{"formula": "Ca₅Lu₃As₆", "sg": "R3", "xc": "r2SCAN", "maximum magnetic moment on an individual atom [Bohr magnetons]": 0.10, "magnetisation μ0M [T]": 0.03, "absolute value of the spin polarization at EF [%]": 57, "energy of the lowest non-ferromagnetic order relative to the ferromagnetic state [meV per magnetic atom]": 5}
{"formula": "Fe3Zn", "sg": "Fm-3m", "xc": "r2SCAN", "maximum magnetic moment on an individual atom [Bohr magnetons]": 2.89, "magnetisation μ0M [T]": 1.90, "absolute value of the spin polarization at EF [%]": 18, "energy of the lowest non-ferromagnetic order relative to the ferromagnetic state [meV per magnetic atom]": 124}
{"formula": "YbNiAl₂", "sg": "Cmcm", "xc": "r2SCAN", "maximum magnetic moment on an individual atom [Bohr magnetons]": 0.30, "magnetisation μ0M [T]": 0.05, "absolute value of the spin polarization at EF [%]": 61, "energy of the lowest non-ferromagnetic order relative to the ferromagnetic state [meV per magnetic atom]": 0.0}
{"formula": "LiCrMo₂O₈", "sg": "C2/m", "xc": "r²SCAN+U", "maximum magnetic moment on an individual atom [Bohr magnetons]": 2.39, "magnetisation μ0M [T]": 0.00, "energy of the lowest non-ferromagnetic order relative to the ferromagnetic state [meV per magnetic atom]": -1, "measured": "LiCrMo2O8 (P-1): ordered moment = 2.3 μB (for Cr, low-temperature neutron diffraction)"}
{"formula": "NiCrF5", "sg": "Immm", "xc": "r²SCAN+U", "maximum magnetic moment on an individual atom [Bohr magnetons]": 2.35, "magnetisation μ0M [T]": 0.00, "energy of the lowest non-ferromagnetic order relative to the ferromagnetic state [meV per magnetic atom]": -21.8}
{"formula": "MnFe₂O₂F₄", "sg": "Pnnm", "xc": "r²SCAN+U+rVV10", "maximum magnetic moment on an individual atom [Bohr magnetons]": 4.22, "magnetisation μ0M [T]": 0.00, "energy of the lowest non-ferromagnetic order relative to the ferromagnetic state [meV per magnetic atom]": -168}
{"formula": "Ba₂FeWO₆", "sg": "I4/mmm", "xc": "r²SCAN+U", "maximum magnetic moment on an individual atom [Bohr magnetons]": 3.45, "magnetisation μ0M [T]": 0.00, "energy of the lowest non-ferromagnetic order relative to the ferromagnetic state [meV per magnetic atom]": -9, "measured": "Ba2FeWO6 (I4/m): ordered moment = 3.49 μB (for Fe, 10 K, neutron powder diffraction)"}
{"formula": "Li₂CoF₄", "sg": "P-1", "xc": "r2SCAN", "remark": "the magnetic order is undecided", "maximum magnetic moment on an individual atom [Bohr magnetons]": 2.58, "magnetisation μ0M [T]": 0.31, "energy of the lowest non-ferromagnetic order relative to the ferromagnetic state [meV per magnetic atom]": -12}